Calculated properties

Q: What does PBE+D3(BJ) give for AlN (F-43m) (-0.8% biaxial strain in the (110) plane)?
A: The direction-averaged optical dielectric constant is 4.560 and the long-wavelength refractive index n_∞ averaged over polarisation directions is 2.135.
Experiment gives unstrained AlN (P63mc) a refractive index of 2.15 (at 413.3 nm). Experiment gives unstrained AlN (zinc blende, F-43m) an electronic permittivity of 4.2.

Task: estimate the r2SCAN result for β-cadmium diphosphide.
Answer: average volume per atom 23.3 Å³ per atom
In the lab, it shows a volume of 23.04 Å³/atom (diffraction).

Task: estimate the rigid-ion Morse (force field) result for tetragonal Ca₂TiSnO₆ (calcium titanium tin oxide) (P4/mmm).
Answer: average volume per atom 12.2 Å³ per atom

Task: estimate the PBEsol result for monoclinic TlPbI₂Br (P2₁/m).
Answer: mass per unit volume 5.684 g/cm³, mean nearest-neighbour distance 3.133 Å, lattice parameter a 4.413 Å, unit-cell parameter b 16.96 Å, c-axis lattice parameter 5.819 Å and angle between the a and c axes of the conventional cell 90.58 degrees

Task: estimate the PET-OMat-S (machine-learned potential) result for hexagonal VAl intermetallic (P-6m2) (+3% biaxial strain in the (0001) plane).
Answer: total energy per atom referenced to zero strain 22.72 meV atom⁻¹ and mean in-plane normal stress in the tension-positive convention 7.608 GPa

Q: What does WC give for tetragonal Zr₂Ag intermetallic (I4/mmm) (at 6 GPa)?
A: The electronic DOS in a window of about ±0.2 eV centered on the Fermi energy is 0.706 states/eV per atom and the mean magnitude of the group velocity on the Fermi surface is 4.058 10⁵ m/s.

Q: What does PBEsol give for HfNbV2S8 (P2/m) (remark: doubtful: the cells may be in different spin or electronic states, so their differences needn't come from the stated change)?
A: The electronic DOS in a window of about ±0.4 eV centered on the Fermi energy is 0.615 states/eV per atom.

Task: estimate the PBE+D3(BJ)+SOC result for CdI2-type magnesium iodide.
Answer: computed electronic band gap 3.14 eV

Task: estimate the LDA result for hexagonal tantalum diselenide (P6₃/mmc).
Answer: lowest zone-center optical phonon frequency (negative if imaginary) 31.18 1/cm

Q: What does PET-OMat-S+D3(BJ) (machine-learned potential) give for monoclinic Li₄RuIrO₆ (lithium ruthenium iridium oxide) (C2) (+0.8% biaxial strain in the (010) plane)?
A: The average volume per atom is 8.9 Å³ per atom.

Q: What does r2SCAN give for rock-salt strontium oxide (Fm-3m) (at 8 GPa)?
A: The computed minimum direct energy gap is 3.746 eV.
Experimentally, SrO (NaCl structure, Fm-3m) at ambient pressure has a smallest direct gap of 5.79 eV (2 K, at X).

Task: estimate the PBEsol result for monoclinic La₄Y₂O₉ (lanthanum yttrium oxide) (C2/m) (at 15 GPa) (remark: doubtful).
Answer: directional harmonic mean hole mass ⟨1/m_h*⟩⁻¹ 1.502 m_0